MnVO₃ (space group Pna2₁) by r2SCAN+U -> formation energy per atom -2.3 eV per atom
GdY₃S₆ (space group R3) by DFT-PBE -> formation energy per atom -2.1 eV per atom
HfMo₂O₈ (space group P3̄m1) by r2SCAN+D4 -> formation energy per atom -2.6 eV per atom
NiPd₃Zn (space group I4mm) by DFT-r2SCAN -> formation energy per atom -0.2 eV per atom
BaPbTc₂O₆ (space group Pmc2₁) by DFT-r2SCAN -> formation energy per atom -2.0 eV per atom
Ra₂BaUO₆ (space group P1) by DFT-r2SCAN -> formation energy per atom -3.2 eV per atom
Na2TiN2 (space group P4/nmm) by DFT-HSE06 -> formation energy per atom -0.7 eV per atom
NbMn₂ (space group P6₃/mmc), ISPIN = 1 by DFT-r2SCAN -> formation energy per atom 0.1 eV per atom; vs experiment: NbMn2 (C14 Laves, MgZn2-type, P63/mmc): formation enthalpy = -0.1556 eV/atom (298 K, drop isoperibolic calorimetry in Ni bath)
KBa₂Au₂Bi (space group P3̄m1) by r2SCAN+rVV10 -> formation energy per atom -0.8 eV per atom
V₅SnB₂ (space group I4/mcm) by DFT-PBE -> formation energy per atom -0.4 eV per atom
Mn4O3F2 (space group Pmma) by r2SCAN+U -> formation energy per atom -2.3 eV per atom
ReF₄ (space group C2/m) by DFT-r2SCAN -> formation energy per atom -2.2 eV per atom
LuAlSe₃ (space group Pnma) by r2SCAN+rVV10 -> formation energy per atom -1.5 eV per atom
FeHf₂Ta₃O₁₃ (space group Cm) by DFT-PBE -> formation energy per atom -2.8 eV per atom
ilmenite NaSbO₃ (space group R3̄) by DFT-PBEsol -> formation energy per atom -1.7 eV per atom
Hg2Pd2Se3S (space group P1) by optB86b-vdW -> formation energy per atom -0.2 eV per atom
LiY₃As₂Se₂ (space group R3̄m) by DFT-HSE06 -> formation energy per atom -1.8 eV per atom
InCrF₅ (space group P1̄) by r2SCAN+U+rVV10 -> formation energy per atom -2.7 eV per atom
Y4Pt3Ge4 (space group C2/m) by DFT-r2SCAN -> formation energy per atom -1.1 eV per atom
LiCu₅O₈ (space group I4̄m2) by DFT-r2SCAN -> formation energy per atom -0.8 eV per atom
PF3 (space group Pnma) by r2SCAN+D4 -> formation energy per atom -2.5 eV per atom
Sr₂CoGaO₅ (space group Cc) by DFT-r2SCAN -> formation energy per atom -2.3 eV per atom
U3P2Se (space group C2/m) by DFT-r2SCAN -> formation energy per atom -1.4 eV per atom
Li3Ta3Pd2Pt4 (space group Cm) by DFT-r2SCAN -> formation energy per atom -0.5 eV per atom
KCuF₄ (space group I4/mcm) by DFT-r2SCAN -> formation energy per atom -2.2 eV per atom
KNbB₂O₆ (space group P1) by r2SCAN+rVV10 -> formation energy per atom -2.7 eV per atom
HgCdF₄ (space group Pmc2₁) by optB86b-vdW -> formation energy per atom -1.9 eV per atom
ErAuSb (space group F4̄3m) by r2SCAN+rVV10 -> formation energy per atom -0.8 eV per atom
Ti₃NbO₈ (space group P2/m) by DFT-r2SCAN -> formation energy per atom -3.2 eV per atom
Rb₂MnCl₄ (space group I4/mmm) by DFT-PBE -> formation energy per atom -1.6 eV per atom
MnAu (space group P4/nmm) by DFT-r2SCAN -> formation energy per atom -0.3 eV per atom
BiSc2Se3I3 (space group P21/m) by r2SCAN+rVV10 -> formation energy per atom -1.3 eV per atom